Simulation summary

1. Cr3Te [Fm-3m]: PET-OMat-S (machine-learned potential) GH 51.20 GPa, VRH-averaged elastic modulus E 136.5 GPa, c11 197.4 GPa, c12 105.8 GPa, c44 55.14 GPa, Voigt-Reuss-Hill Poisson ratio ν_VRH 0.333
2. vanadium niobium carbide VNbC2 [R-3m, rhombohedral]: DFT-PBE density of states within about 0.2 eV of the Fermi energy 0.458 states/eV per atom, average band velocity magnitude at EF 4.688 10⁵ m/s
3. ordered PbSn0.5Ge0.5 [P-4m2, tetragonal]: PET-OMAD-S (machine-learned potential) volume per atom 34.8 Å^3/atom
4. cobalt nickel germanide Co2NiGe6 [P-3m1, trigonal]: SevenNet-0 (machine-learned potential) c44 14.70 GPa
5. FeNiSbCl [P3m1]: DFT-PBE density of states within about 0.2 eV of the Fermi energy 0.711 states/eV per atom, average band velocity magnitude at EF 1.710 10⁵ m/s, spin polarization ratio near the Fermi energy -8.27 %, largest atomic spin magnetic moment 2.676 Bohr magnetons
6. Mg3PAs [Pmm2, orthorhombic], (001) plane strained biaxially by +3%, remaining dimensions unchanged: DFT-PBEsol (remark: doubtful) static dielectric constant κ 14.9
7. Zn2Hg3SeTe4 [Imm2, orthorhombic]: DFT-PBE formation energy from the elements -0.31 eV per atom
8. Hg6ZnSeTe6 [R3m, rhombohedral], uniaxially strained by -1% along [0001]: PET-OMAD-S (machine-learned potential) volume per atom 32.7 Å^3/atom
9. barium hafnium ruthenium oxide Ba2HfRuO6 [P4/mmm, tetragonal], biaxially strained by +1.6% in the (001) plane: WC (remark: not the ground state) density of states within about 0.2 eV of the Fermi energy 0.373 states/eV per atom, spin polarization ratio near the Fermi energy -18.48 %, largest atomic spin magnetic moment 1.138 Bohr magnetons
10. barium lead hafnium oxide BaPbHf2O6 [P4/mmm, tetragonal], under +4.5% shear between [110] and [001]: DFT-PBEsol electron effective mass 0.86 m_e
11. HfSiC2 [P-4m2, tetragonal]: DFT-PBE formation energy from the elements 0.02 eV per atom
12. GeSnS3Se [P3m1]: PBE+D3(BJ) volume per atom 21.7 Å^3/atom
13. zinc phosphide ZnP4 [P41212, tetragonal], uniaxially strained by +2.4% along [100]: PBE0@PBE calculated direct band gap 2.000 eV
14. cubic perovskite PbSnO3 [Pm-3m, cubic]: DFT (LDA) calculated direct band gap 2.139 eV; vs experiment: PbSnO3 (Fd-3m): band gap 2.8 eV (powder, UV-vis diffuse reflectance)
15. SnGe3SSe3 [Pm, monoclinic], under uniaxial strain of +3% in the [001] direction, other dimensions fixed: HSE06@PBE calculated direct band gap 1.363 eV
16. 1T-HfSe2 [P-3m1, trigonal]: rev-vdW-DF2 theoretical density 7.496 g/cm³, mean nearest-neighbour (NN) spacing 2.674 Å, unit-cell parameter a 3.735 Å, c lattice constant 6.171 Å, average Hf-site bond length (6 nearest neighbors) 2.674 Å; vs experiment: density 7.46 g/cm³, a = 3.748, c = 6.159 Å (octahedral coordination)